Calculations on Cl at infinite dilution in Hf2TiC3 (P-3m1, trigonal) with DFT (r2SCAN) yield a ΔH_sol(Cl on C site) of -1.11 eV, an E_sol(Cl_C) at the solubility limit of 1.40 eV and a misfit volume of substitutional chlorine on the carbon sublattice of 10.5 Å3.

Calculations on Ba3Si6O12N2 (P-3, trigonal) with hybrid DFT (HSE06) yield a theoretical minimum direct band gap of 6.58 eV, a theoretical band gap in the presence of spin-orbit coupling of 6.34 eV, a ρ of 4.15 g/cc and an energy relative to competing phases of -6 meV atom⁻¹. As measured, it has an optical gap of 5.25 eV (powder, Tauc plot with exponent 1/2, diffuse reflectance).

Calculations on the (111) surface of Pb5Te7 (C2/m) with r2SCAN+rVV10 yield an E_surf of 0.18 J/m2.

Calculations on Ag5In2 (Cccm, orthorhombic) with DFT (r2SCAN) yield a magnetization M of 0.00 μ_B/atom.

Calculations on the La2Re2Si2C (001) surface (C2/m, monoclinic) with DFT (r2SCAN) yield a work function φ of 2.64 eV.

With DFT (r2SCAN), we obtain for Ag3InGa2Se6 (I-4, tetragonal) a formation energy from the elements of -0.54 eV atom⁻¹.

With HSE06+D3, we obtain for orthorhombic BeSiN2 (Pna2_1, orthorhombic) a volume of 8.1 A^3/atom. Measurements on it find a volume of 8.36 Å³/atom (diffraction).

With DFT (r2SCAN), we obtain for skutterudite RhSb3 a bulk modulus B of 97 GPa. As measured, it has a bulk modulus of 95 GPa (skutterudite).

Calculations on Bi12In20PoSe47 (P1, triclinic) with HSEsol yield a theoretical E_gap of 1.68 eV.

With DFT (r2SCAN), we obtain for CuZnAuSiSe2S2 (P2_1, monoclinic) a ρ of 5.63 g/cc, an energy relative to competing phases of 95 meV atom⁻¹ and a cohesive energy per atom of 3.51 eV atom⁻¹.

With DFT (r2SCAN), we obtain for the MgZn15Be16Te32 (211) surface (I-4m2, tetragonal) an E_surf of 0.53 J/m2.

Calculations on Cu16Fe8CrSi7Se32 (C2, monoclinic) with DFT (r2SCAN) (remark: the magnetic order is undecided) yield a magnetization M of 0.00 μ_B/atom.